compound & space group & system & theory & remark & result & experimental value \\
\hline
cubic Laves phase YbAl2 & - & nickel incorporated on the aluminum sublattice, on 1 of 16 sublattice sites & BEEF-vdW & doubtful: it includes the strain energy of another functional's geometry & substitution energy -0.23 eV & - \\
nickel gallium oxide (NiGaO3) & - & thin (001)-oriented layer, thickness ≈ 9 Å, indexed as {0001} in the underlying hexagonal cell, Sc substituted for the outermost Ga & HSE06 & - & electron affinity 5.76 eV & - \\
monoclinic La2CoMnO6 & - & - & SOGGA & - & magnetic moment 0.60 μB per atom & saturation moment per atom 0.568 μB (powder, 5 K, vibrating-sample magnetometry at 5 T) \\
trigonal tantalum niobium molybdenum phosphide (TaNbMoP3) & P3m1 & tellurium incorporated on the phosphorus sublattice (next to 3 Nb and 3 Ta), on 1 of 12 sublattice sites & MS1 & - & substitution energy 2.25 eV & - \\
monoclinic AgBi2S3Cl & P21/m & (010) slab, 9.9-Å-thick slab & PBEsol+D3(BJ) & doubtful: it includes the strain energy of another functional's geometry & surface energy 0.82 J/m² & - \\
MnSe & I-4m2 & neutral Se interstitial, 32-atom cell, Se-rich & HSE06 & doubtful: it includes the strain energy of another functional's geometry & formation energy 3.05 eV & - \\
TaNbRu4Co2 & Pmm2 & Zr substituting for Ta, 1 in 4 & r²SCAN & - & density of states within about 0.4 eV of the Fermi level 1.078 states/eV per atom & - \\
monoclinic In3Al2NP4 & Cm & neutral hydrogen at an interstitial site, periodic cell with 30 atoms & GGA-PBEsol & doubtful: the moment doesn't fit the electron count, so bands are partly filled on this k-mesh & net spin moment of the cell 0.555 μB; largest spin moment on one atom 0.043 μB & - \\